First-principles data

compound	space group	system	expt.	method	refractive index at 589 nm with excitons
ZrGeO4	Cmmm, #65	-	-	HSE06+BSE	2.138
Al3P2As	P3m1, #156	-	-	HSE06+BSE	3.215
Ga2O3	R-3, #148	at 6 gigapascals	Ga2O3 (β, C2/m) at ambient pressure: refractive index 1.89	HSE06+BSE	1.998
LaScO3	Imma, #74	-	LaScO3 (Pnma): refractive index 2.15 (film, ellipsometry at 400 nm)	G0W0+BSE	2.127
HfSiGe2O8	Cmmm, #65	-	-	HSE06+BSE	2.002
MgLuAlO4	Imma, #74	uniaxially strained by +1% along [010]	-	HSE06+BSE	1.907
NbSbP2O10	P4mm, #99	under biaxial strain of -0.8% in the (001) plane	-	HSE06+BSE	1.940
tetragonal PbTiO3	P4mm	-	refractive index 2.75 (tetragonal, at 589 nm)	HSE06+BSE	2.590
AlInO2	I4mm, #107	+2% strain along [110], no Poisson relaxation	-	HSE06+BSE	2.499
SrAl2S4	I422	-	-	G0W0+BSE	2.228
Ca3SbBr2Cl	P4/mmm, #123	-	-	G0W0+BSE	2.159
YAlO3	R3c	on the lattice of BiAlO3	unstrained YAlO3 (Pnma): refractive index 1.96	HSE06+BSE	2.064
Sr2HfSnO6	C2/m	-	-	HSE06+BSE	2.076
Mg3ZnSn2O8	R-3m, #166	-	-	HSE06+BSE	2.047
ScAl3N4	Amm2, #38	-	-	HSE06+BSE	2.395
La4Lu2O9	P3m1, #156	-	-	HSE06+BSE	2.174
B3 AlAs	-	under biaxial strain of +1% in the (111) plane	unstrained AlAs (F-43m): refractive index 2.97 (300 K)	HSE06+BSE	3.390
HfZrGe2O8	I-4m2, #119	under biaxial strain of -0.8% in the (100) plane	-	HSE06+BSE	2.072
wurtzite MgSe	P63mc, #186	ε_biax = +2% in the (0001) plane, all other strains zero	unstrained MgSe (phase not stated): refractive index 2.44 (at 589 nm)	G0W0+BSE	2.221
MgInBr2Cl	P4/mmm, #123	uniaxially strained by +2% along [110]	-	HSE06+BSE	2.424
BaSrCa2O2S2	P3m1	-	-	HSE06+BSE	2.186
RbK2I3	P-3m1, #164	-	-	HSE06+BSE	1.928
K3NaCl4	Cmmm, #65	-	-	G0W0+BSE	1.591
GaAl3N4	Amm2, #38	uniaxially strained by +1% along [100]	-	G0W0+BSE	2.245
AlB2N3	P3m1, #156	uniaxially strained by +0.5% along [11-20]	-	HSE06+BSE	2.261
CaHfGeO5	C2/c	+2% biaxial strain in the (001) plane	-	HSE06+BSE	1.975
InCdGaF6	P312	-	-	G0W0+BSE	1.612
FrHO	Cmc21, #36	-	-	HSE06+BSE	1.857
LiNbO3-type MgSiO3	-	-	MgSiO3 (clinoenstatite, P21/c): refractive index 1.654 (at 589 nm)	HSE06+BSE	1.861
SiGe3O8	P2	-	-	HSE06+BSE	1.950
K2Mg2Si2O7	P-31m, #162	at 1.5 gigapascals	-	HSE06+BSE	1.751
SrMg2N2	P-3m1	-1% biaxial strain in the (0001) plane	-	HSE06+BSE	2.683